DFT results

Within DFT (PBE), ruthenium at the iron position (Ru_Fe) in LaFe4Sb12 (space group Im-3, #204) (with 25% ruthenium) is found to have a total spin moment per cell of 0.211 μB and a maximum atom-resolved spin moment of 0.085 μB. Within rev-vdW-DF2, Zr2WTiSe8 (space group P2/m, #10) is found to have an avg. interlayer spacing of 6.124 angstrom. Within DFT (PBEsol), SiSn (space group Pmm2) is found to have an E_f of 0.15 eV/atom. sodium tantalum oxide (space group R3c, #161) was studied in DFT-LDA, where its density ρ equals 7.244 g/cm^3, its cell length a equals 5.439 angstrom, its lattice parameter c equals 13.53 angstrom and its mean interatomic distance between tantalum and its 6 nearest neighbouring atoms equals 1.973 angstrom. Experiment gives NaTaO3 (Pnma) a density of 7.127 g/cm³ (single crystal). Within DFT (r2SCAN), Y2Sc2HfZrO10 (space group Cm, #8) is found to have a V/N of 14.5 Å3/atom. Within DFT (PBE), a neutral I vacancy (next to 3 Mg) in a sheet of CaMg2I6 (27-atom cell, from the pure elements) (remark: doubtful: it includes the strain energy of another functional's geometry) is found to have a formation enthalpy of 3.78 eV. Within DFT (PBEsol), the (101) surface of LiCuS (space group P42/mmc) (9.5 Å film) is found to have a surface formation energy of 0.32 J m-2. A neutral In vacancy in ScInN2 (space group R-3m) (28-atom cell, from the pure elements) was studied in DFT (PBEsol), where its formation enthalpy equals 4.73 eV. Within DFT-LDA, a two-dimensional structure of Al2InGaTeSe3 is found to have a calculated maximum bandgap in the neighbourhood of the Fermi energy of 1.791 eV and a calculated E_LUMO − E_HOMO of 1.791 eV. Within r²SCAN+D3(BJ)-ATM, γ-silicon nitride is found to have a calculated electronic band gap of 4.06 eV. Experimentally, it has a band gap of 4.8 eV (cubic spinel, powder, soft X-ray absorption and emission spectroscopy). NiAl2(001) surface (space group Immm, #71) (4.0 Å thin film) was studied in DFT (PBE), where its average nearest-neighbor distance equals 2.610 angstrom, its film thickness measured between the outermost atomic centers equals 2.635 angstrom and its minimum atomic pair distance r_min equals 2.610 angstrom. Within SevenNet-0 (machine-learned potential), CoNi2PdSi8 (space group Pmm2, #25) is found to have a V/N of 13.9 Å3/atom. A two-dimensional structure of MoReS4 (space group Pmma, #51) (2 ML) was studied in rev-vdW-DF2, where its density of states N(E) averaged over approximately EF ± 0.2 eV equals 0.497 states/eV per atom. Iron at the platinum position (Fe_Pt) in Mg3Pt2Al (space group Fd-3m, #227) (1-in-8 replacement) was studied in DFT (PBEsol), where its density of states N(E) averaged over approximately EF ± 0.4 eV equals 0.406 states/eV per atom, its spin polarisation of the electronic states near the Fermi level equals -6.14 %, its total spin moment per cell equals 1.505 μB and its maximum atom-resolved spin moment equals 1.915 μB. Within SevenNet-0 (machine-learned potential), lead at the tin position (Pb_Sn) in ordered Sn0.5Ge0.5 (space group P3m1, #156) (1-in-18 replacement) is found to have an energy of substitution of 0.38 eV. Within PET-MAD-S 1.6 (machine-learned potential), TaNbCN(010) surface (space group Cm, #8) (9.0 Å thin film) is found to have a surface formation energy of 3.27 J m-2.